PET-MAD-S 1.6 (machine-learned potential) predicts that Na₆CSe in P6̄m2, #187 (remark: without LO-TO splitting) has a top optical phonon of 321 cm⁻¹.
PBE gives wurtzite GaP in P6₃mc, #186 (remark: without LO-TO splitting) a top optical phonon of 354 cm⁻¹. In the lab, GaP (F-43m) shows a highest zone-centre phonon of 366 cm⁻¹ (300 K, infrared reflectivity).
WC gives ZnCdO₂ in P4̄m2, #115 (remark: without LO-TO splitting) a top optical phonon of 510 cm⁻¹.
rigid-ion Morse (force field) predicts that TiZrO₄ in I4̄m2, #119 (remark: without LO-TO splitting) has a top optical phonon of 939 cm⁻¹. When TiZrO4 (alloy, Pbcn) is measured, the highest zone-centre phonon is 799 cm⁻¹ (Raman spectroscopy).
MACE-MPA-0 (machine-learned potential) gives Rh in P6₃/mmc, #194 (remark: without LO-TO splitting) a top optical phonon of 226 cm⁻¹.
r2SCAN gives AlCoRuNb in P4mm, #99 (-2.4% biaxial strain in the (001) plane) (remark: without LO-TO splitting) a top optical phonon of 373 cm⁻¹.
PBEsol gives GaInN₂ in P4̄m2, #115 (+4.5% uniaxial strain along [001]) (remark: without LO-TO splitting) a top optical phonon of 612 cm⁻¹.
PET-OMat-S (machine-learned potential) gives HfNiSi in F-43m (remark: without LO-TO splitting) a top optical phonon of 306 cm⁻¹.
MACE-MPA-0+D3(BJ) (machine-learned potential) predicts that TaGaCa₂N₄ in P4mm, #99 (remark: without LO-TO splitting) has a top optical phonon of 718 cm⁻¹.
PET-OMat-S (machine-learned potential) gives InBAsSb in Pmm2, #25 (remark: without LO-TO splitting) a top optical phonon of 647 cm⁻¹.
MACE-MPA-0 (machine-learned potential) gives Tl₂Ga₂SbBi₃ in Pm, #6 (remark: without LO-TO splitting) a top optical phonon of 134 cm⁻¹.
LDA predicts that zinc-blende GaAs in F4̄3m, #216 (-0.8% uniaxial strain along [110]) (remark: without LO-TO splitting) has a top optical phonon of 274 cm⁻¹. As measured, unstrained GaAs (F-43m) has a highest zone-centre phonon of 268.2 cm⁻¹ (far-infrared ellipsometry).
RPBE predicts that Cu2O in Pn-3m (+0.8% biaxial strain in the (001) plane) (remark: without LO-TO splitting) has a top optical phonon of 577 cm⁻¹. In experiments on unstrained Cu2O (cuprite, Pn-3m), the highest zone-centre phonon is 605 cm⁻¹ (single crystal, infrared reflectance with Kramers-Kronig transformation).
LDA gives SnSi₅ in P3m1, #156 (+3.6% shear strain between [0001] and [11-20]) (remark: without LO-TO splitting) a top optical phonon of 491 cm⁻¹.
SevenNet-l3i5 (machine-learned potential) gives PtMn in Pm3̄m, #221 (remark: not the ground state; without LO-TO splitting) a top optical phonon of 192 cm⁻¹.
PET-MAD-S 1.6 (machine-learned potential) gives SiGe₅ in P2₁, #4 (remark: without LO-TO splitting) a top optical phonon of 390 cm⁻¹.
SevenNet-l3i5 (machine-learned potential) predicts that chalcopyrite AgInS2 in I-42d (-3% biaxial strain in the (110) plane, other dimensions held) (remark: without LO-TO splitting) has a top optical phonon of 321 cm⁻¹.
PET-MAD-S 1.6 (machine-learned potential) predicts that GaCd₂CuS₄ in I4̄2m, #121 (remark: without LO-TO splitting) has a top optical phonon of 327 cm⁻¹.
LDA predicts that AlCu in Fd3̄m, #227 (remark: without LO-TO splitting) has a top optical phonon of 342 cm⁻¹.
EAM (force field) gives CuAgCo₂ in P2/m, #10 (remark: without LO-TO splitting) a top optical phonon of 269 cm⁻¹.
LDA gives TiSiTe₂ in Pmm2, #25 (remark: without LO-TO splitting) a top optical phonon of 275 cm⁻¹.
GFN1-xTB (tight binding) predicts that CdPb₃SeTe₃ in Amm2, #38 (remark: without LO-TO splitting) has a top optical phonon of 163 cm⁻¹.
PBEsol gives CaPd₅Se in P4/mmm, #123 (remark: without LO-TO splitting) a top optical phonon of 237 cm⁻¹.
PBEsol gives BaSrTi2O6 in P4mm (remark: without LO-TO splitting) a top optical phonon of 748 cm⁻¹.
r2SCAN gives c-BN (remark: without LO-TO splitting) a top optical phonon of 1043 cm⁻¹. When it is measured, the highest zone-centre phonon is 1056 cm⁻¹ (zinc blende (cubic), Raman scattering).
WC predicts that SnInLiSb₂ in P4̄m2, #115 (remark: without LO-TO splitting) has a top optical phonon of 254 cm⁻¹.
r2SCAN predicts that cubic PtRb₂I₆ (+1.5% biaxial strain in the (001) plane) (remark: without LO-TO splitting) has a top optical phonon of 178 cm⁻¹.
PET-MAD-S 1.6 (machine-learned potential) gives AlGa₄InP₆ in P3m1, #156 (remark: without LO-TO splitting) a top optical phonon of 455 cm⁻¹.
SevenNet-0 (machine-learned potential) predicts that Hg₄CdS₅ in R3m, #160 (remark: without LO-TO splitting) has a top optical phonon of 266 cm⁻¹.
MACE-MPA-0+D3(BJ) (machine-learned potential) predicts that BaPbSn2O6 in Pmm2 (remark: without LO-TO splitting) has a top optical phonon of 655 cm⁻¹.
SevenNet-0 (machine-learned potential) predicts that Ge in Ia3̄, #206 (at 2 GPa) (remark: without LO-TO splitting) has a top optical phonon of 198 cm⁻¹. Experimentally, Ge (Fd-3m) at ambient pressure has a highest zone-centre phonon of 301 cm⁻¹ (Raman spectroscopy).
SevenNet-l3i5 (machine-learned potential) gives Ta₂SnMgO₈ in Amm2, #38 (remark: without LO-TO splitting) a top optical phonon of 856 cm⁻¹.